Simulation summary

compound	space group	system	expt.	theory	result
rhombohedral Bi2Se2S	R-3m	-	-	HSE06+D3	formation energy -0.42 eV/atom
rhombohedral ZrSnN2	R-3m	-	-	HSE06, of the electrons alone, at long wavelengths	birefringence 0.009; refractive index 3.731
orthorhombic BaTb2PdO5	Pnma	-	BaTb2PdO5 (P4/mbm): volume = 14.06 Å³/atom (diffraction)	r2SCAN	volume 14.5 Å³/atom
orthorhombic Pd4Pt2B	Fddd	-	-	r2SCAN, from the Fermi surface	mean plasma frequency 5.04 eV
tetragonal CuHg2InS4	I-42m	-	-	HSE06	formation energy -0.44 eV/atom
orthorhombic TiMoB4(103) slab	Immm	-	-	r2SCAN	work function 4.09 eV
Y3Ga8C6	P6/mmm	-	-	rev-vdW-DF2	formation energy -0.28 eV/atom
V7SbO20	P1	-	-	r2SCAN+rVV10	formation energy -2.35 eV/atom
Mg5V6O10F2	P4/mmm	(001) surface	-	r2SCAN+U	work function 2.71 eV
orthorhombic MgAlAsSe	Pmn2_1	-	-	HSE06	calculated least direct gap 2.47 eV; density 3.47 g/cm³
rhombohedral MnNi4Al2Si(01-18) slab	R-3m	-	-	r2SCAN	surface energy 1.60 J/m2
tetragonal Sr4As2O(001) slab	I4/mmm	-	-	r2SCAN+rVV10	surface energy 0.65 J/m2
Y4NiRh2Pd	R-3m	(02-21) surface, no spin	-	PBEsol	surface energy 1.39 J/m2
tetragonal La3Mg	P4/mmm	-	-	PBEsol	logarithmic mean energy of the phonons that couple 7.1 meV; London penetration depth without defects 68 nm; coherence length without defects 29 nm; spread of the superconducting gap over the Fermi surface 35 %; product of λ and the phonons' mean square energy 90 meV²
YGeTaO6	P312	-	-	r2SCAN	net magnetic moment 0.00 μB/atom
hexagonal MoSi2(10-13) slab	P6_222	-	-	r2SCAN	surface energy 2.35 J/m2